{"formula": "ScHfPtPd", "sg": "F-43m", "case": "neutral Pt-on-Hf antisite, 32-atom cell", "xc": "r²SCAN", "avg. 1NN radial relaxation around the defect (+ outward, − inward) [angstrom]": 0.255, "maximum host-atom displacement Δr_max [angstrom]": 0.304}
{"formula": "Ca2RhF8", "sg": "C2/m", "xc": "r²SCAN+D3(BJ)", "max. atomic spin moment m_s [μB]": 0.616}
{"formula": "Pd7Ag", "sg": "Fm-3m", "case": "neutral Ag vacancy, 32-atom cell", "xc": "mBEEF", "D(E) averaged from about 0.4 eV below to about 0.4 eV above E_F [states/eV per atom]": 1.320}
{"formula": "Ti2ZrMoTe8", "sg": "P2/m", "xc": "HISS", "remark": "not the ground state", "computed band-gap energy [eV]": 0.00}
{"formula": "ZnAlAsS", "sg": "R3m", "xc": "N12", "m_e* [mₑ]": 0.18}
{"formula": "ZnInF6(11-20)", "sg": "R-3", "case": "5.3 Å thick", "xc": "DFT-LDA", "work function [eV]": 10.18}
{"formula": "Mn12Cu11AuGa12", "sg": "P-62m", "xc": "GGA-PBEsol", "D(E) averaged from about 0.4 eV below to about 0.4 eV above E_F [states/eV per atom]": 0.579, "spin polarization ratio near the Fermi energy [%]": -31.54, "max. atomic spin moment m_s [μB]": 2.990}
{"formula": "Sr4Mg4Ga3Sn", "sg": "Pm", "xc": "r²SCAN", "average bond length from Sn to its 9 closest atoms [angstrom]": 3.242, "average bond length from Ga to its 9 closest atoms [angstrom]": 3.189}
{"formula": "B1 MgSe", "observed": "MgSe (zinc blende, F-43m): band gap 4.05 eV (300 K)", "xc": "RS-DDH", "computed max. energy gap near E_F [eV]": 2.752, "computed HOMO-LUMO gap [eV]": 2.752}
{"formula": "Ca2Cu4PtGe3", "sg": "P-4m2", "case": "neutral antisite Pt on the Ge sublattice (4-fold site), supercell size: 30 atoms, reference: pure elements", "xc": "GGA-PBEsol", "formation enthalpy [eV]": -0.14}
{"formula": "Hf2Ge", "sg": "I4/mcm", "xc": "SG4", "D(E) averaged from about 0.4 eV below to about 0.4 eV above E_F [states/eV per atom]": 0.441}
{"formula": "LaPdHg", "sg": "P31m", "xc": "r²SCAN", "cell parameter a [angstrom]": 7.822, "lattice parameter c [angstrom]": 4.039}
{"formula": "Y2Pt6P(0001)", "sg": "R-3m", "case": "11.3 Å thick", "xc": "r²SCAN", "work function [eV]": 4.70}
{"formula": "NbCoP(010)", "sg": "Pnma", "case": "7.1 Å thick", "xc": "HSE", "remark": "doubtful: it includes the strain energy of another functional's geometry", "surface energy σ [J/m^2]": 2.79}
{"formula": "Pd2Cu2Sn", "sg": "C2/m", "xc": "GGA-PBEsol", "Debye temperature derived from elastic moduli [K]": 242.7}
{"formula": "wolframite-type MgWO4", "sg": "P2/c", "case": "substitutional Si on the W site, site fraction 1/4", "observed": "undoped MgWO4 (wolframite, P2/c): band gap 4.06 eV (direct, optical absorption)", "xc": "DD-RSH-CAM", "remark": "doubtful", "computed max. energy gap near E_F [eV]": 4.303}
{"formula": "S", "sg": "C2221", "xc": "HSE06+D3(BJ)", "m_e* [mₑ]": 0.68}
{"formula": "Ti2NiAs", "sg": "P-1", "xc": "HSE03", "D(E) averaged from about 0.4 eV below to about 0.4 eV above E_F [states/eV per atom]": 0.596}
{"formula": "SnGeSe4", "case": "Bi substituting for Sn in a sheet, 1 in 4", "xc": "GGA-PBEsol", "remark": "doubtful", "substitutional energy [eV]": 0.75}
{"formula": "MoAl5", "sg": "P6322", "case": "Ge substituting for Al (site 2 of 3), 1 in 30", "xc": "HSE", "D(E) averaged from about 0.4 eV below to about 0.4 eV above E_F [states/eV per atom]": 0.162}
{"formula": "L12 TiPd3", "case": "substitutional Na on the Ti site, 25% Na substitution", "xc": "TPSS", "remark": "doubtful: the average over energy may be far from the value at the Fermi level itself, and can even change the other way", "D(E) averaged from about 0.4 eV below to about 0.4 eV above E_F [states/eV per atom]": 0.674}
{"formula": "Ag2HgSiS3Te", "sg": "Cm", "case": "(010) surface, 4.0 Å film", "xc": "HSEsol", "ionisation energy [eV]": 5.95}
{"formula": "Sc2OS2", "sg": "P4/nmm", "xc": "rev-vdW-DF2", "volume per atom [Å³ per atom]": 17.1}
{"formula": "V2Pd3", "sg": "Cmcm", "xc": "MACE-MPA-0 (machine-learned potential)", "bulk modulus B_0 [GPa]": 147}
{"formula": "Cs2CeI3Br3", "sg": "P1", "xc": "GGA-PBEsol", "remark": "doubtful", "m_h* (harmonic average over directions) [mₑ]": 1.362}
{"formula": "rutile MgF2", "sg": "P42/mnm", "observed": "volume 10.73 Å³/atom (diffraction)", "xc": "AM05", "volume per atom [Å³ per atom]": 11.4}
{"formula": "AgSn", "sg": "I4/m", "xc": "HSE", "remark": "doubtful: it includes the strain energy of another functional's geometry", "enthalpy of formation [eV atom⁻¹]": 0.09}
{"formula": "In6Sn", "sg": "R-3", "case": "substitutional Cd on the Sn site, site fraction 1/5", "xc": "r²SCAN-L", "D(E) averaged from about 0.4 eV below to about 0.4 eV above E_F [states/eV per atom]": 0.513}
{"formula": "Ba2CuO3", "sg": "Immm", "case": "Br substituting for O (next to 2 Cu), 1 in 15", "xc": "vdW-DF", "D(E) averaged from about 0.4 eV below to about 0.4 eV above E_F [states/eV per atom]": 0.111}
{"formula": "CdIn2O4", "sg": "I41/amd", "case": "Ge substituting for Cd, 1 in 4", "xc": "HSE", "remark": "doubtful", "computed max. energy gap near E_F [eV]": 1.077}
{"formula": "tetragonal Nb4N3", "case": "substitutional Co on the Nb site (4-fold site), 25% Co substitution", "xc": "r²SCAN", "D(E) averaged from about 0.4 eV below to about 0.4 eV above E_F [states/eV per atom]": 0.634}
{"formula": "Sn5Ge7", "sg": "P3m1", "case": "neutral vacancy on the Ge sublattice (site 2 of 7), 36-atom supercell", "xc": "GGA-PBEsol", "remark": "doubtful", "total spin moment m_s of the cell [μB]": 0.188, "max. atomic spin moment m_s [μB]": 0.018}